Computed values

indium phosphide, (110) in-plane biaxial strain of -1% by Vashishta (force field) => mean atomic volume 25 Å³ per atom; vs measured: unstrained InP (F-43m): volume = 25.03 Å³/atom (diffraction)
palladium ditelluride in #164, -4.5% uniaxial strain parallel to [11-20] by DFT (PBEsol) => mean atomic volume 24 Å³ per atom; vs measured: unstrained PdTe2 (P-3m1): volume = 23.90 Å³/atom (113 K, diffraction)
SnGe4C in #119 by r2SCAN meta-GGA => mean atomic volume 21 Å³ per atom
Ru2Al3 in #139 by DFT (PBEsol) => mean atomic volume 13 Å³ per atom
cubic perovskite cesium cadmium bromide in #221 by PET-OMat-S (machine-learned potential) => mean atomic volume 36 Å³ per atom; vs measured: volume = 30.28 Å³/atom (diffraction)
CuAu-ordered GaAlAs2 in P-4m2 by DFT (PBEsol) => mean atomic volume 23 Å³ per atom
3C-silicon carbide in #216, -1% uniaxial strain parallel to [110] by PBE+D3 (remark: doubtful) => mean atomic volume 10 Å³ per atom; vs measured: unstrained SiC (F-43m): volume = 10.35 Å³/atom (diffraction)
PtCu in P-6m2 by PET-MAD-S 1.6 (machine-learned potential) => mean atomic volume 14 Å³ per atom
cesium magnesium bromide in #194 by DFT (PBEsol) => mean atomic volume 32 Å³ per atom
cobalt(II) telluride in #194 by CHGNet 0.3.0 (machine-learned potential) => mean atomic volume 18 Å³ per atom
LaPd2Ga2 in #139 by PET-OMAD-S (machine-learned potential) (remark: doubtful: it relaxed to a cell whose proportions differ from the given one's by over 8%) => mean atomic volume 19 Å³ per atom
MgZn2O3 in #156, +0.5% uniaxial strain parallel to [0001] by PBE+U => mean atomic volume 12 Å³ per atom
D022-TiGa3 in I4/mmm by r2SCAN meta-GGA => mean atomic volume 15 Å³ per atom; vs measured: volume = 15.75 Å³/atom (diffraction)
Ti2Ag in I4/mmm, +1.5% biaxial strain in the (001) plane by DFT (PBEsol) => mean atomic volume 17 Å³ per atom
Ti2CGe MAX phase, (0001) in-plane biaxial strain of +3% by r2SCAN meta-GGA => mean atomic volume 14 Å³ per atom
zinc-blende SiGe in F-43m, -2.4% biaxial strain in the (001) plane by PET-OMat-S (machine-learned potential) => mean atomic volume 21 Å³ per atom